ZnSnO2 (P2_1/m, No. 11)
functional: LDA (VWN)
hole mass (harmonic mean over directions): 1.278 m_e

CrNiSe2 (P-3m1, No. 164), P = 5 GPa
functional: PBEsol
volume: 15 Å³/atom

HfTi2N3 (I4/mmm, No. 139)
functional: r2SCAN
density of states within about 0.2 eV of the Fermi level: 0.365 states/eV per atom

KLiTa2O6 (R3, No. 146), under biaxial strain of -2.4% in the (0001) plane
functional: PBE
calculated band gap: 3.0 eV

NaS (F-43m, No. 216)
functional: PET-OMAD-S (machine-learned potential)
energy of formation: 0.0 eV/atom
expt.: Na2S2 (P-62m): formation enthalpy = -94.9 kcal/mol (298 K)

half-Heusler ScNiSb (F-43m, No. 216)
functional: PET-OMat-S (machine-learned potential)
volume: 19 Å³/atom

HfSiC2 (Pmm2)
functional: PBE
remark: doubtful
mean Fermi velocity: 5.881 10⁵ m/s

cubic SrTiO3 (Pm-3m)
functional: HSE06
calculated band gap: 3.2 eV
expt.: band gap = 3.2 eV (powder, photoelectrochemical photocurrent spectrum)

Co2Ni3Cu2 (Cm, No. 8)
functional: r2SCAN
net moment: 0.8 μB/atom

In2GaAlN4 (Pc, No. 7), under biaxial strain of -1.6% in the (001) plane
functional: PBE
energy relative to the unstrained cell: 7.290 meV/atom
mean in-plane stress, positive in tension: -5.547 GPa

La2NiLiSb4 (P-4m2)
functional: PET-OMat-S (machine-learned potential)
shear modulus (Hill average): 29.15 GPa
Young's modulus (Hill average): 75.40 GPa
elastic constant C11: 107.6 GPa
elastic constant C12: 40.10 GPa
elastic constant C13: 47.50 GPa
elastic constant C33: 70.38 GPa

RhNiAl2 (P4/mmm, No. 123)
functional: SevenNet-0 (machine-learned potential)
shear modulus (Hill average): 34.47 GPa
Young's modulus (Hill average): 97.14 GPa
elastic constant C11: 195.0 GPa
elastic constant C12: 171.8 GPa
elastic constant C13: 162.1 GPa
elastic constant C33: 219.5 GPa

Cu2InGaS4 (I-4, No. 82), under biaxial strain of -1% in the (001) plane
functional: PBE
volume: 20 Å³/atom

HfZr2SiO8 (Cm, No. 8)
functional: SevenNet-0 (machine-learned potential)
lowest optical phonon at the zone centre (negative if imaginary): -345.9 cm⁻¹

rocksalt LuS (Fm-3m, No. 225)
functional: PET-OMat-S (machine-learned potential)
remark: without LO-TO splitting
top optical phonon: 282 cm-1

Ta2S5 (Cmmm, No. 65), P = 1.5 GPa
functional: r2SCAN
volume: 24 Å³/atom

CdZnTe2 (R3m, No. 160), (0001) biaxial strain, ε∥ = -2.25%, ε⊥ = 0
functional: AM05
energy relative to the unstrained cell: 12.59 meV/atom
mean in-plane stress, positive in tension: -2.468 GPa

wurtzite HgTe, constrained to the CdTe lattice
functional: PBEsol
remark: without LO-TO splitting
top optical phonon: 141 cm-1
expt.: HgTe (zinc blende, F-43m): highest zone-centre phonon = 116 cm⁻¹ (film, 1.5 K, resonant Raman scattering)

AlBi2FeO6 (R3, No. 146)
functional: PBEsol
largest spin moment on one atom: 3.950 μB

ZrTa2Fe (P4/mmm, No. 123)
functional: SevenNet-l3i5 (machine-learned potential)
bulk modulus: 161 GPa

Hf2VSe6, sheet, biaxial strain ε∥ = -0.5%
functional: WC
work function: 5.5 eV

BaSrHf2O6 (P4/mmm, No. 123)
functional: PBEsol
density: 8.019 g/cm³
mean distance to the nearest neighbour: 2.224 Å
lattice constant a: 4.125 Å
lattice constant c: 8.249 Å
mean distance from the Hf site to its 6 nearest neighbours: 2.063 Å

CaCo4O8 (R-3m, No. 166)
functional: PBE
remark: doubtful
density of states within about 0.4 eV of the Fermi level: 0.556 states/eV per atom
spin polarisation near the Fermi level: -65.32 %

RuCo2PtSi8 (R3m, No. 160)
functional: PET-OMat-S (machine-learned potential)
energy of formation: -0.4 eV/atom